We ran rVV10 on C2H9N4O4As (Cc) (at 0.5 gigapascals) and found that its calculated Eg^dir is 4.482 eV. We ran B3PW91 on Ag2SnSSe2 (Cmc2_1) (applied [010]–[100] shear of +3.38%) and found that its calculated Eg^dir is 1.283 eV. We ran r2SCAN meta-GGA on Cd2Zn2SeTe3 (P-4m2) and found that its calculated Eg^dir is 1.232 eV. When Ca5B3O9F (Cm) is calculated with PBEsol0, the calculated Eg^dir is 6.602 eV. We ran DFT (PBEsol) on Y3ScIn4O12 (Pm) and found that its calculated Eg^dir is 2.782 eV. When Mg2ZrPbO6 (R3) (+1% isotropic strain within the (0001) plane) is calculated with HSE06 hybrid DFT, the calculated Eg^dir is 4.063 eV, the hole effective mass (harmonic mean over directions) is 2.081 m_e, the elastic strain energy is 2.188 meV/atom and the avg. in-plane stress (+ = tension) is 3.259 GPa. We ran DFT (PBEsol) on PbMgS2 (P3m1) (at 4 GPa) and found that its calculated Eg^dir is 1.161 eV. When Au2CdSiSe3Te (Cm) (at 0.5 GPa) is calculated with DFT-LDA (remark: doubtful: the gap is so narrow that the bands may be crossed or inverted), the calculated Eg^dir is 0.127 eV. When CdAl4Sb4Se (R3m) is calculated with DD-PBE0, the calculated Eg^dir is 1.273 eV. When hafnium(IV) selenide (HfSe2) (Pnma) is calculated with HSE06+D3(BJ), the calculated Eg^dir is 0.454 eV. In experiments on HfSe2 (1T, P-3m1), the smallest direct gap is 2.02 eV (reflectivity). When ZrSn2S6 (R-3) is calculated with HSE06+D3(BJ), the calculated Eg^dir is 1.716 eV and the hole effective mass (harmonic mean over directions) is 0.561 m_e. We ran HSE06 hybrid DFT on calcium carbodiimide (CaCN2) (P6_3/mmc) and found that its calculated Eg^dir is 4.840 eV. When Hf3S5Se (R3) is calculated with evGW0@r²SCAN, the calculated Eg^dir is 2.568 eV. Measurements on Hf3S5Se (alloy, P-3m1) find a band gap of 1.73 eV (300 K, optical absorption edge). When C6Cl4S4 (P21/c) is calculated with HSE06+D3(BJ), the calculated Eg^dir is 2.029 eV and the hole effective mass (harmonic mean over directions) is 2.652 m_e. When CS14 (R-3m) (at 3 gigapascals) is calculated with DD-r²SCANH, the calculated Eg^dir is 3.710 eV. When AgSeO3 (P2_1/m) is calculated with B1WC, the calculated Eg^dir is 1.859 eV. When TiGeO4 (I-4m2) (on the lattice of TiVO4) is calculated with HSE06 hybrid DFT, the calculated Eg^dir is 4.253 eV. When BeCdHgSe3 (P3m1) (+1% isotropic strain within the (0001) plane) is calculated with MVS, the calculated Eg^dir is 1.703 eV. When C7H8Se (P2_1) (at 2 gigapascals) is calculated with HSE06+D3(BJ), the calculated Eg^dir is 3.968 eV. We ran HSE06 hybrid DFT on Cd2Pb3S3Se2 (R-3m) (lattice fixed to that of Mg2Pb3S3Se2) and found that its calculated Eg^dir is 1.317 eV and its median photon energy of the optical transitions is 3.821 eV. When ordered Hg0.5Cd0.5S0.75Te0.25 (Cm) (lattice fixed to that of Hg2Zn2S3Te) is calculated with HSE06 hybrid DFT (remark: doubtful: the cells may differ in a second way, such as a distortion that only some of them made, so their differences needn't come from the stated change), the calculated Eg^dir is 0.707 eV and the median photon energy of the optical transitions is 5.227 eV. When BaAu2O2 (I4_1/amd) is calculated with rSCAN, the calculated Eg^dir is 1.962 eV. When Ge3AsO4F3 (R3) (at 8 gigapascals) is calculated with HSE06 hybrid DFT, the calculated Eg^dir is 4.612 eV. When Ba2La2O5 (P21/c) is calculated with optB88-vdW, the calculated Eg^dir is 3.885 eV. We ran HSE06+D3 on carbon dioxide (CO2) (Pnma) (at 0.5 gigapascals) and found that its calculated Eg^dir is 8.498 eV and its hole effective mass (harmonic mean over directions) is 3.722 m_e. We ran HSE06 hybrid DFT on orthorhombic dibismuth triselenide (Pnma) (under uniaxial strain of +1.5% in the [010] direction, other dimensions fixed) and found that its calculated Eg^dir is 1.483 eV. Experiment gives unstrained Bi2Se3 (tetradymite, R-3m) a band gap of 0.27 eV (298 K). We ran HSE06 hybrid DFT on Zn2LaBiO6 (R-3) and found that its calculated Eg^dir is 3.477 eV. When C5H10N2Te2 (C2/c) (at 6 GPa) is calculated with r²SCANh, the calculated Eg^dir is 1.996 eV. When caesium bromide (CsBr) (Pm-3m) (lattice fixed to that of TlBr) is calculated with GW (G0W0 from HSE06), the calculated Eg^dir is 7.200 eV. Measurements on unstrained CsBr (CsCl type, Pm-3m) find a band gap of 7.3 eV (mostly low-temperature values). We ran DFT-LDA on Zn3InAlS6 (R3) and found that its calculated Eg^dir is 1.948 eV. We ran GW (G0W0 from HSE06) on chalcopyrite magnesium germanium diarsenide and found that its calculated Eg^dir is 1.876 eV. We ran HSE06 hybrid DFT on Ba3Sc2Cu2O5S2 (I4/mmm) (-1% isotropic strain within the (110) plane) and found that its calculated Eg^dir is 2.964 eV. Experiment gives unstrained Ba3Sc2Cu2O5S2 (I4/mmm) a band gap of 3.24 eV (powder, diffuse reflectance).